Calculations on Na3Br2Cl (space group Cmcm) with LDA yield a CBM effective mass of 0.32 m_0. Calculations on BaSrZn2O4 (space group No. 31) with SevenNet-0+D3(BJ) (machine-learned potential) yield a formation energy per atom of -2.15 eV per atom. With r2SCAN, we obtain for BaSrFe4P2As2 (space group No. 38) a crystallographic density D_x of 6.106 g cm⁻³, a mean distance to the closest neighbouring atom of 2.425 Å, a unit-cell parameter a of 5.433 Å, a lattice constant b of 5.433 Å, a c-axis lattice parameter of 12.16 Å and a mean Sr–neighbor distance (22 nearest neighbors) of 3.592 Å. With r2SCAN, we obtain for Sn4S5 (space group I4/m) a min. optical phonon freq. at Γ (imag. as negative) of 57.58 1/cm. Calculations on ZnO (+1% uniaxial deformation along [11-20]) with PBEsol yield a min. optical phonon freq. at Γ (imag. as negative) of 88.38 1/cm, a Tr(κ_L)/3 at 300 K of 45.83 W/m-K, a lattice thermal conductivity perpendicular to the c axis at 300 K of 44.28 W/m-K, a phonon thermal conductivity along the c-axis at 300 K of 48.93 W/m-K and a Tr(κ_L)/3 at 300 K with zero isotopic mass variance of 50.59 W/m-K. Experimentally, unstrained ZnO (P63mc) has a thermal conductivity of 54 W/(m K) (300 K, handbook value) and a thermal conductivity of 55 W/(m K) (along c, 295 K, time-domain thermoreflectance). Experimentally, unstrained ZnO (wurtzite, P63mc) has a thermal conductivity of 60 W/(m K) (in the basal plane). Calculations on Rb2TeO4 (space group I4/mmm) with LAK yield a CBM effective mass of 0.63 m_0. With r2SCAN, we obtain for Rb2KTlI4 (space group P2/m) (+1.2% uniaxial strain along [100]) an E_strained − E_unstrained of 0.224 meV atom⁻¹ and a σ (uniaxial, tension positive) of 0.128 GPa. Calculations on α-Ti (-2.4% (10-10) biaxial strain) with PET-MAD-S 1.6 (machine-learned potential) yield an atomic volume of 17.1 Å3/atom. Experimentally, unstrained Ti (P63/mmc) has a volume of 17.64 Å³/atom (diffraction). Calculations on TaMnTe4 (space group No. 10) with vdW-DF-cx (remark: doubtful: it includes the strain energy of another functional's geometry) yield a formation energy per atom of -0.16 eV per atom. Calculations on LaAuSb (space group No. 156) with PBEsol yield an electronic density of states near the Fermi level (within about 0.2 eV) of 0.581 states/eV per atom, a mean Fermi velocity ⟨v_F⟩ of 4.079 10⁵ m/s, a G_Hill of 42.11 GPa, an E_Hill of 107.0 GPa, an elastic stiffness constant C11 of 167.1 GPa and an elastic stiffness constant C12 of 68.30 GPa. With evGW0@r2SCAN, we obtain for Be2Hg2STe3 (space group No. 25) (-3% equibiaxial strain in (001), other strain components zero) a calculated smallest direct gap of 1.199 eV. Calculations on Cu2Al3 (space group No. 164) (+2% [11-20] uniaxial strain, lateral dimensions fixed) with HSE06 yield a calculated bandgap of 0.00 eV.